Computed values

Compound & Symmetry & Theory & Volume [Å³ per atom] & lab value \\
\hline
calcite (CaCO3) & - & r2SCAN+rVV10 & 12.1 & volume = 12.24 Å³/atom (diffraction) \\
NaLuO2 & C2, monoclinic & DFT (r2SCAN) & 12.6 & - \\
otavite (CdCO3) & R-3c, rhombohedral & DFT (r2SCAN) & 11.5 & volume = 11.39 Å³/atom (diffraction) \\
PtTh2N2 & P-3m1 & DFT (r2SCAN) & 19.7 & - \\
β-Pb3(PO4)2 & R-3m & r2SCAN+rVV10 & 13.3 & Pb3(PO4)2 (C2/c): volume = 13.91 Å³/atom (298 K, diffraction) \\
RaYPt2 & Pmmn & DFT (r2SCAN) & 27.5 & - \\
Cs3As5O9 & P31m, trigonal & DFT (r2SCAN) & 22.7 & volume = 21.95 Å³/atom (diffraction) \\
CsSn2 & P-3m1, trigonal & DFT (PBE) & 43.4 & - \\
CsBCl4 & Pnma, orthorhombic & r2SCAN+rVV10 & 27.8 & - \\
Ba3Ir2Ga & Cm, monoclinic & DFT (r2SCAN) & 37.0 & - \\
ZrRu2SiC & Cmcm, orthorhombic & DFT (r2SCAN) & 14.1 & - \\
LaPdSi3 & I4mm, tetragonal & DFT (r2SCAN) & 18.4 & - \\
Sc2NbSb2 & P4/nmm, tetragonal & r2SCAN+rVV10 & 22.7 & - \\
Co4Zn5Ge3 & P4mm, tetragonal & DFT (PBEsol) & 13.5 & - \\
NaBaLaCl6 & P3, trigonal & DFT (r2SCAN) & 26.2 & - \\
Cs2LiTbCl6 & Fm-3m, cubic & r2SCAN+rVV10 & 28.1 & - \\
GeTe & Pmn2_1, orthorhombic & r2SCAN+D4 & 28.1 & GeTe (Fm-3m): volume = 26.81 Å³/atom (diffraction) \\
SrHg2F6 & P-3m1 & DFT (r2SCAN) & 14.9 & - \\
AgV2SbO8 & C2/m, monoclinic & DFT-LDA & 13.8 & - \\
AlHF2 & Cc, monoclinic & r2SCAN+rVV10 & 9.9 & - \\
GeF2 & P2_12_12_1, orthorhombic & r2SCAN+rVV10 & 15.2 & volume = 16.73 Å³/atom (diffraction) \\
CsBaInSe3 & Cmcm, orthorhombic & r2SCAN+rVV10 & 37.5 & - \\
brucite Mg(OH)2 & - & r2SCAN+rVV10 & 7.8 & volume = 8.20 Å³/atom (diffraction) \\
Zn3In2O6 & R3m, rhombohedral & DFT (r2SCAN) & 12.7 & - \\
Li2SrO2 & P-3m1, trigonal & DFT (r2SCAN) & 11.9 & - \\
Ba3AlSnF5 & R3m, rhombohedral & DFT-LDA & 20.8 & - \\
BaGdPt2 & Pmn2_1, orthorhombic & DFT (r2SCAN) & 26.0 & - \\
K2NaInO3 & Cmme, orthorhombic & DFT (r2SCAN) & 18.3 & - \\
BaIn2SiTe6 & I422, tetragonal & r2SCAN+rVV10 & 37.0 & - \\
CaYSi2 & Pmmn, orthorhombic & DFT (r2SCAN) & 22.6 & - \\
Rh3Ir & Pmma, orthorhombic & DFT (PBE) & 14.2 & - \\
Y2Al5C5 & R3m & DFT (r2SCAN) & 12.8 & - \\